DFT results

MACE-MPA-0 (machine-learned potential) gives HfV₆P₄ (P-6m2, #187) an elastic constant C44 of 133.8 GPa, a Poisson's ratio (Hill average) of 0.287, a longitudinal speed of sound in a polycrystal of 7.392 km/s, a transverse speed of sound in a polycrystal of 4.043 km/s and an elastic Debye temperature of 563.9 K.
Measurements on ZnCu2GeSe4 (I-42m) find a Debye temperature of 260 K (polycrystal, from elastic constants, from ultrasonic pulse-echo speeds of sound). PET-OMat-S (machine-learned potential) predicts that kesterite ZnCu₂GeSe₄ has an elastic constant C44 of 38.02 GPa, a Poisson's ratio (Hill average) of 0.301, a longitudinal speed of sound in a polycrystal of 4.279 km/s, a transverse speed of sound in a polycrystal of 2.282 km/s and an elastic Debye temperature of 268.7 K.